TiSnSe4 (No. 164) was studied in r2SCAN+rVV10, where its density of states within about 0.4 eV of the Fermi level equals 0.198 states/eV per atom.
The (010) facet of ordered Hf0.2Zr0.8N (No. 71) (slab thickness = 9.1 Å) was studied in vdW-DF, where its work function equals 1.98 eV.
Within HSE06 hybrid DFT, cubic perovskite cesium calcium bromide is found to have a theoretical band gap of 5.55 eV.
The (010) facet of titanium dioxide-II (slab thickness = 8.4 Å) was studied in HSE06 hybrid DFT, where its electron affinity equals 4.01 eV. In the lab, TiO2 (rutile, P42/mnm) shows an electron affinity of 4 eV.
Within DFT-LDA, Ru_Ni⁰ in RuPd2NiGe2 (No. 115) (24-atom supercell) is found to have a density of states within about 0.4 eV of the Fermi level of 0.772 states/eV per atom.
Within DFT (PBE), the (010) facet of MoMn (No. 65) (slab thickness = 8.5 Å) (remark: doubtful: it includes the strain energy of another functional's geometry) is found to have a surface energy of 2.68 J/m².
Within PBE+D3(BJ), Hf3ZrSe8 (P-3m1) is found to have a volume of 24.3 Å³ per atom.
Within DFT (PBE), the (110) facet of Cs2HgO2 (No. 139) (slab thickness = 6.4 Å) is found to have an electron affinity of 1.37 eV.
Within DFT (PBEsol), the (001) surface of FeB-type YNi (Pnma) (13.5 Å film) is found to have a mean distance to the nearest neighbour of 2.607 Å, a distance between the film's outermost nuclei of 12.21 Å and a shortest distance between two atoms of 2.416 Å.
Y3InGa2N6 (Cm) was studied in PET-OMat-S (machine-learned potential), where its volume equals 13.0 Å³ per atom.
Within PBE0, aluminum phosphide (AlP) (No. 205) is found to have a theoretical widest gap near the Fermi level of 2.487 eV and a theoretical gap between filled and empty levels of 2.487 eV. Experimentally, AlP (F-43m) has a band gap of 2.45 eV (300 K, indirect absorption edge).
Within PBEsol+D3(BJ)-ATM, the (11-20) facet of GaAl4PAs4 (No. 160) (slab thickness = 6.0 Å) is found to have a theoretical band gap of 0.20 eV.
Sn2GeC (No. 115) was studied in optB88-vdW, where its density of states within about 0.4 eV of the Fermi level equals 0.196 states/eV per atom.
K2AgBi (No. 63) was studied in PET-OMat-S (machine-learned potential), where its shear modulus (Hill average) equals 8.53 GPa, its Young's modulus (Hill average) equals 21.48 GPa, its Poisson's ratio (Hill average) equals 0.259, its longitudinal speed of sound in a polycrystal equals 2.442 km/s, its transverse speed of sound in a polycrystal equals 1.393 km/s and its elastic Debye temperature equals 137.9 K.
A sheet of germanium telluride (GeTe) (No. 72) (2 ML) was studied in rev-vdW-DF2, where its ionization potential equals 4.88 eV.
Within DFT (PBEsol), vanadium on the titanium site in L21 TiRu2Al (substituted fraction x = 1/8) (remark: doubtful) is found to have a density of states within about 0.4 eV of the Fermi level of 0.670 states/eV per atom.